Calculated properties

Within PBE, a two-dimensional structure of NiPtO4 (+1% biaxial strain in its plane) is found to have a CBM depth below vacuum of 6.99 eV.
Within vdW-DF2, rock-salt YS is found to have a calculated E_gap of 0.00 eV. In the lab, it shows a band gap of 0 eV (a metal, no gap).
Within RPBE, HfO2 in P42/nmc (+0.5% uniaxial strain along [001]) is found to have a calculated E_gap of 4.88 eV. When unstrained HfO2 (monoclinic, P21/c) is measured, the band gap is 5.54 eV (single crystal, optical measurement quoted from earlier work).
In2PAs in P-4m2 was studied in r2SCAN, where its volume equals 27.1 Å³/atom.
Within r2SCAN, fcc Ni (at 6 GPa) is found to have a net magnetization of 0.71 μB per atom. As measured, Ni (fcc, Fm-3m) at ambient pressure has a saturation moment per atom of 0.604 μB.
Sr2PbMnO6 in P-3m1 was studied in PBEsol (remark: not the ground state), where its Θ_D (elastic) equals 301.6 K.
Within r2SCAN, Si-XII is found to have an incompressibility of 88 GPa. When it is measured, the bulk modulus is 108 GPa (Si-XII (r8), pressure derivative fixed at 5, compression).
Within PBE, a two-dimensional structure of ordered CdS0.5Se0.5 (remark: doubtful) is found to have a VBM depth below vacuum of 5.08 eV.
ordered Hf0.5Zr0.25Ti0.25O2 in I-42m (+0.8% uniaxial strain along [100]) was studied in PBE, where its CBM effective mass equals 2.72 m_e.
ordered Ge0.25Si1.75C in P3m1 was studied in GFN1-xTB (tight binding), where its volume equals 14.4 Å³/atom.
Within PBE, Ni6Si4P in P21/m is found to have a heat of formation of -0.47 eV/atom.
ordered SnS1.25Te0.75 in Cm was studied in PBEsol, where its density of electronic states g(E) within roughly 0.4 eV on either side of the Fermi level equals 0.266 states/eV per atom.